Within hybrid DFT (HSE06), triclinic Ag8Te3Se (space group P1, triclinic) is found to have a calculated Eg of 0.31 eV.

Within hybrid DFT (HSE06), monoclinic Ba2BiTaO6 (under biaxial strain of +1% in the (100) plane) is found to have a calculated Eg of 3.53 eV. In experiments on Ba2BiTaO6 (R-3), the band gap is 3.2 eV (film, 40 nm, optical absorption).

Within hybrid DFT (HSE06), trigonal MgHgZn2Se4 (space group P3m1, trigonal) is found to have a calculated Eg of 1.33 eV.

orthorhombic SrO2 (space group Pna21, orthorhombic) was studied in hybrid DFT (HSE06), where its calculated Eg equals 5.65 eV.

rhombohedral MgHg3S2Te2 (space group R3m, rhombohedral) ((0001)-plane biaxial strain: +2%, cell clamped out of plane) was studied in B3PW91, where its calculated Eg equals 0.26 eV.

orthorhombic Ca2SnTe3 (space group Immm, orthorhombic) (uniaxially strained by -1% along [010]) was studied in HISS+SOC, where its calculated Eg equals 1.55 eV.

Within WC, rhombohedral CsZn4P3 (space group R-3m, rhombohedral) is found to have a calculated Eg of 0.17 eV.

Within HSE06+D3(BJ), Hf2ZrSe2Te4 (space group P3m1) is found to have a calculated Eg of 0.00 eV.

trigonal Mn2PtNi9 (space group P-3m1, trigonal) was studied in optB88-vdW, where its calculated Eg equals 0.00 eV.

rhombohedral Zn2SnSiO6 (space group R3, rhombohedral) was studied in hybrid DFT (HSE06), where its calculated Eg equals 4.32 eV.

orthorhombic ZnCd3Se2Te2 (space group Cmm2, orthorhombic) was studied in hybrid DFT (HSE06), where its calculated Eg equals 1.42 eV.

tetragonal AgGaSe2 (space group P-4m2, tetragonal) was studied in DFT (r2SCAN), where its calculated Eg equals 0.35 eV. In experiments on AgGaSe2 (I-42d), the band gap is 1.8 eV (powder, optical band gap).

monoclinic HfS3 (space group P21/m, monoclinic) was studied in HSE06+D3, where its calculated Eg equals 1.93 eV. When it is measured, the optical gap is 1.95 eV (ZrSe3 type, diffuse reflectance spectroscopy).

KNa2AsO4 (space group I-42m) was studied in HLE17, where its calculated Eg equals 4.84 eV.

tetragonal LaPtSi (space group I41md, tetragonal) was studied in WC, where its calculated Eg equals 0.00 eV. As measured, it has a band gap of 0 eV (tI12, a metal, no gap).

Within hybrid DFT (HSE06), tetragonal YC2 (uniaxially strained by -1% along [110]) is found to have a calculated Eg of 0.00 eV. Experiment gives unstrained YC2 (CaC2 type (C11a), body-centred tetragonal, I4/mmm) a band gap of 0 eV (a metal, no gap).

MgZn3O4 (space group Cmmm) was studied in hybrid DFT (HSE06), where its calculated Eg equals 3.12 eV. Measurements on MgZn3O4 (alloy, P63mc) find a band gap of 3.83 eV (film, optical absorption).

orthorhombic BaMgSO (space group Cmcm, orthorhombic) was studied in hybrid DFT (HSE06), where its calculated Eg equals 3.61 eV.

Within hybrid DFT (HSE06), monoclinic PbCl2 (space group P21/m, monoclinic) is found to have a calculated Eg of 4.32 eV. In the lab, PbCl2 (Pnma) shows a band gap of 4.86 eV (probably a direct gap, at an unstated temperature, from optical spectra, on microcrystals embedded in NaCl).

Within optB88-vdW, monoclinic La4PAsSb2 (space group P2/m, monoclinic) (uniaxially strained by +1% along [001]) is found to have a calculated Eg of 0.00 eV.

Within hybrid DFT (HSE06), monoclinic Li2GaAlSe2S2 (space group C2, monoclinic) (cell parameters taken from Li2InAlSe2S2) is found to have a calculated Eg of 2.87 eV.

MgCdSi2P4 (space group I-4) was studied in DFT (PBEsol), where its calculated Eg equals 1.33 eV.

Within hybrid DFT (HSE06), 8H-ZnS (space group P63mc) is found to have a calculated Eg of 3.40 eV. When ZnS (P63mc) is measured, the band gap is 3.83 eV (8H).

monoclinic MoWO4Cl4 (space group Pm, monoclinic) was studied in SCAN+rVV10, where its calculated Eg equals 2.41 eV.